Simulation summary

DD-r2SCANH run on dichlorodifluoromethane in No. 43, pressure: 1.5 GPa finished: calculated bandgap = 9.92 eV
r2SCAN+D3(BJ) run on Hf3PtSe8 in No. 164 finished: calculated bandgap = 0.51 eV
LDA run on AlGa2NAs2 in No. 44, +1.5% axial strain in the [100] direction finished: calculated bandgap = 0.00 eV
DD-PBE0 run on MgZnGeO4 in No. 36 finished: calculated bandgap = 4.92 eV
PBEsol run on RhLi2Ga in No. 123 finished: calculated bandgap = 0.00 eV
LDA run on AgPtCu in P4/nmm, on the lattice of CoPtCu finished: calculated bandgap = 0.00 eV
HSE06 run on vacancy-ordered double perovskite cesium titanium bromide finished: calculated bandgap = 2.86 eV [observed: optical gap 1.9 eV (powder, diffuse reflectance)]
r2SCAN run on Tl2ZrF6 in No. 164, (0001) biaxial strain, ε∥ = +3%, ε⊥ = 0 finished: calculated bandgap = 5.46 eV
HSE06 run on MnGe4SSe4 in No. 160 (remark: not the ground state) finished: calculated bandgap = 0.90 eV
PBEsol run on SiSn in Pmma, at 2 GPa finished: calculated bandgap = 0.00 eV
rMGGAC run on K2H2SSe in No. 6 finished: calculated bandgap = 4.23 eV
HSE06 run on In2GaAlSb3As in No. 1, under biaxial strain of -1% in the (001) plane finished: calculated bandgap = 0.86 eV
HSE06 run on MoNi in No. 51, strained +6.75% in shear between [001] and [100] finished: calculated bandgap = 0.00 eV
HSE06 run on Sn2Cd2STe2Se in Pm finished: calculated bandgap = 0.00 eV
r2SCAN0 run on Pb6SeTe5 in No. 12 finished: calculated bandgap = 1.78 eV
OFR2 run on TiNb2TaC4 in No. 25 finished: calculated bandgap = 0.00 eV
HSEsol run on HgBe3S2Te2 in No. 156 finished: calculated bandgap = 0.00 eV
HSE06 run on Ti2MoZr6N3 in C2/m, -2% uniaxial strain along [010] finished: calculated bandgap = 0.00 eV
HISS run on Ca2NI in No. 194, pressure: 1.5 GPa finished: calculated bandgap = 3.89 eV
DD-RSH-CAM+SOC run on Ba2OTe in P4/nmm finished: calculated bandgap = 2.96 eV [observed: band gap 2.93 eV (single crystal, optical absorption edge)]
RS-DDH run on ZnTe in P63mc finished: calculated bandgap = 2.09 eV [observed: ZnTe (cubic, F-43m): band gap 2.26 eV (300 K)]
LMBJ run on KCsS in No. 194 finished: calculated bandgap = 3.70 eV
HSE06 run on AuSbO4 in I-4 finished: calculated bandgap = 3.38 eV
HSEsol run on SrHfN2 in No. 129 finished: calculated bandgap = 2.47 eV